DFT results

Task: estimate the PBE result for Al$_{3}$GaIn$_{2}$N$_{6}$ [#157].
Answer: computed band gap 1.4 eV

Task: estimate the revPBE result for the (110) surface of galena (PbS) [Fm-3m] (8.5 Å film).
Answer: computed band gap 1.5 eV
Experimentally, bulk PbS (Fm-3m) has a band gap of 0.41 eV (powder, diffuse reflectance).

Q: What does PBEsol give for the (010) surface plane of Si$_{2}$SrZn$_{2}$ [#44] (slab thickness = 4.4 Å)?
A: The computed band gap is 0.0 eV.

Q: What does PBEsol give for the (100) surface of Zn5S3Se2 [C2] (13.0 Å film)?
A: The computed band gap is 1.4 eV.

Q: What does PBEsol give for the (100) surface plane of LaO$_{8}$Si$_{2}$Ta [#119] (slab thickness = 6.9 Å)?
A: The computed band gap is 3.2 eV.

Q: What does r2SCAN give for BrClH$_{4}$Li$_{2}$O$_{2}$ [#11]?
A: The computed band gap is 5.8 eV.

Q: What does HSE06@PBE give for Mg$_{3}$S$_{3}$SeZn [#38]?
A: The computed band gap is 3.4 eV.

Q: What does LDA give for BeBr2 [Ibam]?
A: The computed band gap is 4.9 eV.